Calculations on Ta2RuN3 (space group P-6) with PBEsol yield a volume of 11.1 A^3/atom.
With PBE, we obtain for Hf4Ti2C3N3 (space group Pm) a volume of 11.5 A^3/atom.
Calculations on ZrNi4Zn (space group F-43m) with SevenNet-l3i5 (machine-learned potential) yield a volume of 13.0 A^3/atom.
Calculations on cubic perovskite CaTiO3 with PBEsol yield a volume of 11.3 A^3/atom. In experiments on CaTiO3 (Pnma), the volume is 11.17 Å³/atom (298 K, diffraction).
With r2SCAN, we obtain for rock-salt VN (space group Fm-3m) a volume of 8.7 A^3/atom. In experiments on it, the volume is 8.77 Å³/atom (diffraction).
Calculations on K4PbI6 (space group Pbam) (+3% uniaxial strain along [001]) with SevenNet-l3i5 (machine-learned potential) yield a volume of 45.2 A^3/atom.
Calculations on 2H-PbI2 (-1.5% biaxial strain in the (0001) plane) with PBE+D3(BJ) yield a volume of 41.2 A^3/atom. In experiments on unstrained PbI2 (P-3m1), the volume is 41.79 Å³/atom (diffraction).
With PBEsol, we obtain for K3AgCr2O8 (space group P-3m1) a volume of 15.6 A^3/atom.
With TPSS, we obtain for SnRuAs2 (space group R3m) a volume of 24.4 A^3/atom.
Calculations on Au3In3N2Bi2 (space group P4mm) with PET-OMat-S (machine-learned potential) yield a volume of 22.2 A^3/atom.
With SevenNet-0 (machine-learned potential), we obtain for Mg2STe (space group P3m1) (-2% biaxial strain in the (0001) plane) a volume of 27.8 A^3/atom.
Calculations on BaAlGe (space group P-6m2) with PBEsol yield a volume of 27.5 A^3/atom.
With LAK, we obtain for KInTi2O6 (space group I-42m) (at 4 GPa) a volume of 11.4 A^3/atom.
With PET-OMat-S (machine-learned potential), we obtain for Magnéli phase V5O9 (space group P-1) (+1.6% biaxial strain in the (001) plane) a volume of 10.9 A^3/atom. When unstrained V5O9 (P-1) is measured, the volume is 10.09 Å³/atom (diffraction).
Calculations on BP (space group Fm-3m) with GFN1-xTB (tight binding) yield a volume of 10.6 A^3/atom. When BP (F-43m) is measured, the volume is 11.68 Å³/atom (diffraction).
Calculations on Sr2ZrTiO6 (space group Fm-3m) (-1% uniaxial strain along [001]) with rigid-ion Morse (force field) yield a volume of 13.1 A^3/atom.
Calculations on KOs2S6 (space group Fd-3m) with PBE yield a volume of 24.1 A^3/atom.
With PET-OMAD-S (machine-learned potential), we obtain for Mg2YCAs (space group P4mm) a volume of 18.1 A^3/atom.
With PET-MAD-S 1.6 (machine-learned potential), we obtain for α-MoSi2 (space group I4/mmm) a volume of 13.3 A^3/atom. Experimentally, MoSi2 (I4/mmm) has a volume of 13.42 Å³/atom (diffraction).
Calculations on NiWO4 (space group P2/c) (-2% biaxial strain in the (100) plane) with PBEsol yield a volume of 10.2 A^3/atom. Experiment gives unstrained NiWO4 (P2/c) a volume of 10.65 Å³/atom (diffraction).
With r2SCAN, we obtain for YScAlN3 (space group Imm2) (+2.4% biaxial strain in the (001) plane) a volume of 12.1 A^3/atom.
With MEAM (force field), we obtain for 3C-SiC (at 4 GPa) a volume of 10.2 A^3/atom. As measured, SiC (F-43m) at ambient pressure has a volume of 10.35 Å³/atom (diffraction).
Calculations on GeIn2Sb2Te7 (space group P3m1) with rVV10 yield a volume of 32.3 A^3/atom.
Calculations on PbF4 (space group I4/mmm) with r2SCAN+D3(BJ) yield a volume of 14.2 A^3/atom. Experimentally, it has a volume of 14.48 Å³/atom (diffraction).